[DFT (PBE)] Mg2Co3O5 (I-4m2, tetragonal), under 12 GPa pressure: length of lattice vector a = 3.249 angstrom, c = 20.70 angstrom, calculated density = 4.643 g/cm^3, mean nearest-neighbour (NN) spacing = 1.921 angstrom, average nearest-neighbor distance at the 4-coordinate Co site = 1.920 angstrom
[GW (G0W0@PBE)] InAlN2 (P3m1), +1% uniaxial strain along [0001]: calculated bandgap = 1.7 eV [experimental value: Al0.5In0.5N (alloy, wurtzite, P63mc): optical gap 2.56 eV (film, sputtered on sapphire, degenerate n-type 10^20-10^21 cm-3, Burstein-Moss shifted)]
[GFN1-xTB (tight binding)] SnSi2Ge3 (C222_1, orthorhombic): volume = 24 Å^3/atom
[MACE-MPA-0 (machine-learned potential)] CdZn2SeTe2 (Cm, monoclinic): formation energy per atom = -0.5 eV atom⁻¹
[DFT (r2SCAN)] Mn2NiSSe2 (P3m1) (remark: doubtful): mean density of states in a window of roughly ±0.2 eV centred on EF = 0.230 states/eV per atom, spin polarization near the Fermi level = 99.59 %, maximum local spin moment = 4.205 μ_B
[MACE-MPA-0 (machine-learned potential)] α-titanium, under 4 GPa pressure: volume = 17 Å^3/atom [experimental value: Ti (P63/mmc) at ambient pressure: volume 17.66 Å³/atom (diffraction)]
[WC] PtNi3Si4 (Pm, monoclinic): mean density of states in a window of roughly ±0.2 eV centred on EF = 0.284 states/eV per atom
[optB88-vdW] Ta2NbCN2 (Cm, monoclinic), ordered Cm structure with 44% unlike-atom pairs: mean density of states in a window of roughly ±0.4 eV centred on EF = 0.232 states/eV per atom
[HSE06@PBE] Ag2O3 (Fdd2), +2.4% uniaxial strain along [001]: calculated direct gap Eg,dir = 1.892 eV
[PBE+D3(BJ)] Hf2ZrS6 (C2/m, monoclinic), ε_biax = +3% in the (001) plane, all other strains zero: hole effective mass (harmonic mean over directions) = 0.756 m_0, energy relative to the unstrained structure = 19.02 meV per atom, direction-averaged in-plane stress σip (positive for tension) = 4.542 GPa
[DFT (PBE)] lonsdaleite (carbon) (P6_3/mmc, hexagonal): volume = 6 Å^3/atom [experimental value: volume 5.56 Å³/atom (diffraction)]
[DFT (r2SCAN)] Ta6NbC7 (Immm, orthorhombic): length of lattice vector a = 3.154 angstrom, unit cell dimension b = 4.469 angstrom, c = 22.10 angstrom, calculated density = 13.46 g/cm^3, mean nearest-neighbour (NN) spacing = 2.226 angstrom, minimum first-shell coordination distance d_min of C = 2.218 angstrom
[DFT (r2SCAN)] TiRh3 (Pm-3m, cubic): mean density of states in a window of roughly ±0.2 eV centred on EF = 0.809 states/eV per atom, average vF = 4.427 10⁵ m/s
[PBE+D3(BJ)] TaMoS4 (Pm, monoclinic), (001) in-plane biaxial strain of +2.4%: volume = 18 Å^3/atom
[AM05] Ni (nickel): mean density of states in a window of roughly ±0.2 eV centred on EF = 1.664 states/eV per atom, average vF = 2.862 10⁵ m/s, spin polarization near the Fermi level = -80.14 %, isotropic shear modulus μ (Hill approximation) = 109.3 GPa, isotropic Young's modulus in the Voigt–Reuss–Hill (VRH) scheme = 282.5 GPa, elastic stiffness coefficient c11 = 315.2 GPa [experimental value: shear modulus 75.8 GPa (fcc), Young's modulus 214 GPa (cold drawn), C11 246.5 GPa (single crystal, 293 K, adiabatic)]
[MACE-MPA-0 (machine-learned potential)] Sr3HfZrO7 (I4mm, tetragonal): formation energy per atom = -3.3 eV atom⁻¹
[DFT (LDA)] BaMnSb2 (I4/mmm, tetragonal), (100) in-plane biaxial strain of -1.2%: calculated bandgap = 0.0 eV
[DFT (PBEsol)] ordered NaCrP0.25As0.75 (Pmm2, orthorhombic), uniaxial strain ∥ [001]: +2.4%: net magnetization = 0.7 μ_B/atom
[HSE03] Na3PS2Se2 (Fmm2, orthorhombic): calculated bandgap = 2.4 eV
[MACE-MPA-0 (machine-learned potential)] Ag2MnSnS4 (I-42m, tetragonal): elastic stiffness coefficient c44 = 19.43 GPa, Poisson's ratio (Voigt–Reuss–Hill average) = 0.384, polycrystalline longitudinal elastic wave velocity vl = 3.924 km/s, transverse elastic wave velocity in the polycrystal = 1.704 km/s, Debye temperature (elastic) = 198.9 K
[GFN1-xTB (tight binding)] h-BN (P63/mmc), started as P63/mmc: volume = 9 Å^3/atom [experimental value: volume 9.04 Å³/atom (diffraction)]
[DFT (PBEsol)] ordered Sc0.25In0.25Al0.5N (P2/m, monoclinic): length of lattice vector a = 5.247 angstrom, unit cell dimension b = 3.058 angstrom, c = 5.324 angstrom, calculated density = 5.553 g/cm^3, mean nearest-neighbour (NN) spacing = 2.108 angstrom, lattice angle β of the conventional cell = 109.2 degrees
[DFT (PBE)] ordered Mg0.2Zn0.8Se0.2Te0.8 (Imm2, orthorhombic), uniaxial strain ∥ [001]: -2.4%: length of lattice vector a = 4.393 angstrom, unit cell dimension b = 4.395 angstrom, c = 30.06 angstrom, calculated density = 5.008 g/cm^3, mean nearest-neighbour (NN) spacing = 2.641 angstrom, minimum first-shell coordination distance d_min of Mg = 2.772 angstrom
[PET-MAD-S 1.6 (machine-learned potential)] SnZnS2 (Pm, monoclinic) (remark: doubtful: it includes the strain energy of another functional's geometry): formation energy per atom = -0.6 eV atom⁻¹
[vdW-DF] ordered VW0.5Mo0.5 (Fm-3m, cubic): mean density of states in a window of roughly ±0.2 eV centred on EF = 0.755 states/eV per atom, average vF = 5.927 10⁵ m/s, isotropic shear modulus μ (Hill approximation) = 62.58 GPa, isotropic Young's modulus in the Voigt–Reuss–Hill (VRH) scheme = 171.8 GPa, elastic stiffness coefficient c11 = 358.1 GPa, elastic stiffness coefficient c12 = 158.8 GPa
[PET-OMat-S (machine-learned potential)] MgCuO2 (P-6m2, hexagonal), (0001) in-plane biaxial strain of -1%: volume = 11 Å^3/atom
[SevenNet-l3i5 (machine-learned potential)] Pb2SnTiO6 (Fm-3m, cubic): K0 = 161 GPa
[DFT (PBEsol)] ordered InP0.5As0.5 (F-43m, cubic): total energy with respect to the R3m-ordered phase = -0.009 meV per atom
[DFT (PBEsol)] cubic perovskite STO, uniaxial strain ∥ [111]: -0.8% (remark: doubtful): lowest optical-branch frequency at the BZ center (negative for an imaginary mode) = -64.08 cm⁻¹
[DFT (PBEsol)] Zr2CN (P4/mmm, tetragonal): volume = 12 Å^3/atom
[DFT (PBEsol)] CaPbSn2O6 (P4/mmm, tetragonal), under 10 GPa pressure: calculated direct gap Eg,dir = 3.289 eV
[GFN1-xTB (tight binding)] ordered W0.25Mo0.75S1.5Se0.5 (Cm, monoclinic), (100) in-plane biaxial strain of +1.5% (remark: doubtful: it relaxed to a cell whose proportions differ from the given one's by over 8%): hole effective mass (harmonic mean over directions) = 0.855 m_0, energy relative to the unstrained structure = 4.756 meV per atom, direction-averaged in-plane stress σip (positive for tension) = 2.723 GPa